First-principles data

When Hf$_2$Si$_4$CGe$_5$ (space group P3m1) is calculated with DFT-PBEsol, the mean density of states in a window of roughly ±0.4 eV centred on E$_F$ is 0.548 states/eV per atom.
When RhPtO4 (space group Cmmm) (-0.75% uniaxial strain along [010]) is calculated with DFT-PBEsol (remark: doubtful: the average over energy may be far from the value at the Fermi level itself, and can even change the other way), the mean density of states in a window of roughly ±0.2 eV centred on E$_F$ is 0.651 states/eV per atom.
We ran DFT (LDA) on CaBaOSe (space group P4/mmm) (remark: doubtful) and found that its directionally averaged hole effective mass (harmonic mean) is 1.085 m₀.
When A-type Sc$_2$O$_3$ is calculated with DFT (LDA), the calculated band gap E$_g$ is 3.36 eV. Experimentally, Sc2O3 (Ia-3) has an optical gap of 5.65 eV (polycrystal, Tauc analysis of the UV absorption edge).
When ilmenite-type SnMnO$_3$ (space group R$\bar{3}$) (-1.5% equibiaxial strain in (0001)) is calculated with DFT (LDA), the maximum spin magnetic moment on a single atom is 4.724 Bohr magnetons.
When ordered MgS$_{0.75}$Te$_{0.25}$ (space group P3m1) is calculated with DFT (r2SCAN), the single-crystal elastic constant C33 is 88.51 GPa, the single-crystal elastic constant C44 is 15.37 GPa, the Poisson's ratio (Voigt–Reuss–Hill average) is 0.342, the polycrystalline longitudinal sound velocity is 5.399 km/s, the transverse wave speed c$_T$ in a polycrystalline solid is 2.649 km/s and the θ$_D$ from elastic constants is 302.7 K.
When ZrTiCaSrO$_6$ (space group F$\bar{4}$3m) is calculated with PET-MAD-S 1.6 (machine-learned potential), the atomic volume is 12.8 Å³ per atom.
We ran DFT-PBE on rock-salt VN (space group Fm$\bar{3}$m) and found that its mean density of states in a window of roughly ±0.2 eV centred on E$_F$ is 0.806 states/eV per atom.
When hexagonal close-packed Tc (P = 5 GPa) is calculated with DFT-PBEsol, the (V − V$_0$)/V$_0$ is -1.458 %.
We ran PBE+D3(BJ) on MoVS2Se2 (space group P-6m2) (+2.4% biaxial strain in the (0001) plane, other dimensions held) and found that its total magnetic moment per atom is 0.15 Bohr magnetons per atom.
We ran PET-OMat-S (machine-learned potential) on a free-standing 2D crystal of BAs and found that its formation energy from the elements is 0.37 eV atom⁻¹.
When beta-Sn$_3$N$_4$ (under uniaxial strain of +1% in the [0001] direction) is calculated with CHGNet 0.3.0 (machine-learned potential), the strain energy per atom is 0.519 meV per atom and the stress along the uniaxial loading direction (positive for tension) is 0.846 GPa.